{"compound": "CrTi(PO4)3", "space_group": "P1", "method": "r2SCAN+U shifted to the HSE06 gap", "refractive index at 589 nm (at 31° from c)": 1.42, "refractive index at 589 nm (at 59° from b)": 1.38, "refractive index at 589 nm (at 59° from c)": 1.45}
{"compound": "HfNiRhAu", "space_group": "Pmmm", "method": "r²SCAN", "interband ε2 (0.5 eV)": 1.7, "interband ε2 (0.75 eV)": 4.5, "interband ε2 (1 eV)": 13, "interband ε2 (1.25 eV)": 22, "interband ε2 (1.5 eV)": 30, "interband ε2 (2 eV)": 37}
{"compound": "La4N5Ta", "space_group": "I4", "method": "r²SCAN", "plasma frequency [eV]": 3.33, "rms Fermi velocity [×10⁵ m/s]": 4.78, "resistivity times mean free path [×10⁻¹⁶ Ω m²]": 21.6, "lowest plasma frequency [eV]": 2.98, "highest plasma frequency [eV]": 3.92, "resistivity times mean free path along best axis [×10⁻¹⁶ Ω m²]": 16.1}
{"compound": "scandium oxide (Sc2O3)", "space_group": "R-3", "experiment": "Sc2O3 (Ia-3): formation enthalpy -1908 kJ/mol (298 K, Kubaschewski thermochemical tables)", "method": "r²SCAN", "formation energy [eV/atom]": -3.76}
{"compound": "C3HfTi2", "space_group": "P-3m1", "method": "r²SCAN", "volume [Å³/atom]": 10.9}
{"compound": "CaCrO8Pa2", "space_group": "Cmmm", "method": "r²SCAN", "net magnetic moment [μB/atom]": 0.00}
{"compound": "Au2Sn2Sr", "space_group": "P4/nmm", "method": "r²SCAN", "interband ε2 (0.5 eV)": 73, "interband ε2 (0.75 eV)": 32, "interband ε2 (1 eV)": 20, "interband ε2 (1.25 eV)": 24, "interband ε2 (1.5 eV)": 16, "interband ε2 (2 eV)": 14}
{"compound": "BiKO6RaTe", "space_group": "P4/nmm", "method": "r²SCAN", "field gradient Vzz (Bi) [×10²¹ V/m²]": -4.44, "field gradient's asymmetry (Bi)": 0.00, "quadrupole coupling size (Bi) [MHz]": 45.3, "highest NQR line (Bi) [MHz]": 7.55, "field gradient Vzz (Te) [×10²¹ V/m²]": 0.40, "field gradient's asymmetry (Te)": 0.00}
{"compound": "Ca6MgZn5", "space_group": "Cmmm", "method": "r²SCAN", "permittivity at 633 nm (ε1)": -3.1, "permittivity at 633 nm (ε2)": 11}
{"compound": "Ba8PPt3", "space_group": "R-3m", "method": "r2SCAN+rVV10", "remark": "metallic, and in good metals electrons carry most of the heat", "bulk over shear modulus": 2.64, "longitudinal sound speed [km/s]": 2.14, "transverse sound speed [km/s]": 1.07, "mean sound speed [km/s]": 1.20, "Debye temperature [K]": 100, "minimum lattice thermal conductivity [W/(m K)]": 0.19}
{"compound": "MnPt12Rh3", "space_group": "P4/mmm", "method": "r²SCAN", "formation energy [eV/atom]": -0.14}
{"compound": "F6FeY", "space_group": "Fm-3m", "method": "r2SCAN+U", "mean electron effective mass [m_e]": 28.00}
{"compound": "BaCuSrZn", "space_group": "R3m", "method": "r2SCAN+rVV10", "bulk modulus [GPa]": 20}
{"compound": "Ca2Cu3", "space_group": "Immm", "method": "r²SCAN", "colour CIELAB (L*)": 81, "colour CIELAB (a*)": 3, "colour CIELAB (b*)": 8, "colour CIELAB (C*)": 9}
{"compound": "GdP2S6Tl", "space_group": "P2_1", "method": "r2SCAN+rVV10", "Curie temperature [K]": 1.1, "mean field temperature [K]": 2.7, "Curie Weiss temperature [K]": 2.7, "magnon bandwidth [meV]": 0.34}
{"compound": "AgCu2Cl6", "space_group": "P-1", "method": "r2SCAN + SOC", "orbital moments (spins along [0.59 −0.01 1], Ag) [μB]": 0.029, "orbital moments (spins along [0.59 −0.01 1], Cu) [μB]": 0.026, "orbital moments (spins along [0.92 1 −0.91], Ag) [μB]": 0.081, "orbital moments (spins along [0.92 1 −0.91], Cu) [μB]": 0.028}
{"compound": "AgBr6NaZn2", "space_group": "C2/c", "method": "r2SCAN+rVV10", "mean Bader basin volume (Na) [Å³]": 9.7, "mean Bader basin volume (Ag) [Å³]": 20.1, "mean Bader basin volume (Zn) [Å³]": 13.9, "mean Bader basin volume (Br) [Å³]": 36.6}
{"compound": "RbAgUTe3", "space_group": "Cmcm", "method": "r2SCAN+rVV10", "net magnetic moment [μB/atom]": 0.00}
{"compound": "NbO5U", "space_group": "P222_1", "method": "HSE06", "calculated least direct gap [eV]": 3.11}
{"compound": "K2La2PaS6", "space_group": "C2/m", "method": "r2SCAN+rVV10", "volume [Å³/atom]": 30.5}
{"compound": "hafnium oxide phosphate (Hf2O(PO4)2)", "space_group": "Cmce", "method": "HSE06", "calculated least direct gap [eV]": 6.89, "calculated band gap with spin-orbit coupling [eV]": 6.71, "calculated least direct gap with spin-orbit coupling [eV]": 6.86}
{"compound": "Ba2Ge3SiZn4", "space_group": "P-4m2", "method": "r²SCAN", "resistivity times mean free path along worst axis [×10⁻¹⁶ Ω m²]": 70.1}
{"compound": "CuGa2Ir2MnV2", "space_group": "P-4m2", "method": "r²SCAN", "mean Bader charge (V) [e]": 1.12, "mean Bader charge (Mn) [e]": 0.41, "mean Bader charge (Ir) [e]": -1.61, "mean Bader charge (Cu) [e]": -0.08, "mean Bader charge (Ga) [e]": 0.33}
{"compound": "Mo4Nb3Ti", "space_group": "Pmmm", "method": "r²SCAN", "remark": "metallic, and in good metals electrons carry most of the heat", "bulk over shear modulus": 3.90, "longitudinal sound speed [km/s]": 5.63, "transverse sound speed [km/s]": 2.46, "mean sound speed [km/s]": 2.78, "Debye temperature [K]": 325, "minimum lattice thermal conductivity [W/(m K)]": 0.91}
{"compound": "Br6CsInU", "space_group": "P-31c", "method": "r2SCAN+U", "mean Bader basin volume (Cs) [Å³]": 41.4, "mean Bader basin volume (In) [Å³]": 32.6, "mean Bader basin volume (U) [Å³]": 20.4, "mean Bader basin volume (Br) [Å³]": 43.3}
{"compound": "CuScSnSeS2", "space_group": "Cmcm", "system": "119Sn Mössbauer spectrum", "method": "r²SCAN", "isomer shift against CaSnO3 or SnO2 (Sn) [mm/s]": 4.00, "quadrupole splitting (Sn) [mm/s]": -0.48, "field gradient Vzz (Sn) [×10²¹ V/m²]": 5.72, "field gradient's asymmetry (Sn)": 0.10}
{"compound": "C13H11NO4", "space_group": "P-1", "method": "r2SCAN+rVV10", "energy above hull [meV/atom]": 227, "cohesive energy [eV/atom]": 5.17, "density [g/cm³]": 1.53}
{"compound": "Ag13Au3", "space_group": "Amm2", "method": "r²SCAN", "calculated band gap with spin-orbit coupling [eV]": 0.00}
{"compound": "CoLiO7P2", "space_group": "P2_1", "method": "r2SCAN+U", "electron density of states mass [m_e]": 10, "effective density of conduction states at 300 K [per cm³]": 8.3e+20, "distance to the next conduction band of its spin [eV]": 0.20, "hole mass [m_e]": 7.6, "hole density of states mass [m_e]": 12, "effective density of valence states at 300 K [per cm³]": 1e+21}
{"compound": "Al2VZn", "space_group": "I-4m2", "method": "r²SCAN", "permittivity at 633 nm (ε1)": 13, "permittivity at 633 nm (ε2)": 17}
{"compound": "C9H13FN6O3", "space_group": "P-1", "method": "r2SCAN+rVV10", "volume [Å³/atom]": 8.6}
{"compound": "Y6RhSe5", "space_group": "C2/m", "method": "r²SCAN", "resistivity times mean free path along worst axis [×10⁻¹⁶ Ω m²]": 46.8, "spin polarisation of current [%]": -16}